{"formula": "ruthenium tetraboride", "sg": "Pnnm", "case": "under uniaxial strain of -2.4% in the [100] direction", "xc": "PET-OMAD-S (machine-learned potential)", "average volume per atom [Å³ per atom]": 8}
{"formula": "aluminum nitride", "sg": "Fm-3m", "case": "sheared by +3.6% between the [001] and [110] axes", "xc": "DFT (PBEsol)", "remark": "doubtful: differences from other cells or methods may come from unequal k-meshes, smearings or other settings; without LO-TO splitting", "highest-frequency Γ mode without LO–TO splitting [cm⁻¹]": 468, "measured": "AlN (F-43m): highest zone-centre phonon 646 cm⁻¹ (film, infrared spectroscopic ellipsometry)"}
{"formula": "NaAg", "sg": "Fd-3m", "xc": "PW91", "theoretical band-gap energy [eV]": 0.0}
{"formula": "AgY2Zn8In", "sg": "Pmmm", "xc": "DFT (r2SCAN)", "remark": "doubtful: it includes the strain energy of another functional's geometry", "heat of formation [eV atom⁻¹]": -0.3}
{"formula": "PbGeSi14", "sg": "P-42m", "case": "-2% biaxial strain in the (100) plane", "xc": "DFT (PBEsol)", "average volume per atom [Å³ per atom]": 21}
{"formula": "HZO", "sg": "Pmmn", "xc": "MACE-MPA-0 (machine-learned potential)", "average volume per atom [Å³ per atom]": 12}
{"formula": "LiIrGa2", "sg": "Fm-3m", "case": "-3% biaxial strain parallel to (001)", "xc": "BLYP", "average volume per atom [Å³ per atom]": 15, "measured": "unstrained LiIrGa2 (Fm-3m): volume 13.53 Å³/atom (diffraction)"}
{"formula": "CdSnCuO3", "sg": "P4mm", "xc": "PBE+D3(BJ)", "remark": "doubtful", "DOS within ~0.4 eV of E_F [states/eV per atom]": 0.249}
{"formula": "Cs2BaSnI6", "sg": "P4/m", "case": "+1% biaxial strain parallel to (001)", "xc": "DFT (PBEsol)", "strain energy [meV atom⁻¹]": 0.888, "avg. in-plane stress (+ = tension) [GPa]": 0.288}
{"formula": "Cu2TlTe2", "sg": "I4/mmm", "xc": "DFT (PBEsol)", "average volume per atom [Å³ per atom]": 23}
{"formula": "Ca2OBr2", "sg": "Cmmm", "xc": "DFT (PBE)", "heat of formation [eV atom⁻¹]": -2.2}
{"formula": "SrCaTi2O6", "sg": "Fm-3m", "xc": "MACE-MPA-0 (machine-learned potential)", "Voigt–Reuss–Hill shear modulus [GPa]": 105.7, "Hill-averaged Young's modulus [GPa]": 264.6, "elastic constant C11 [GPa]": 323.0, "elastic constant C12 [GPa]": 105.3, "elastic constant C44 [GPa]": 103.6, "ν_VRH": 0.252}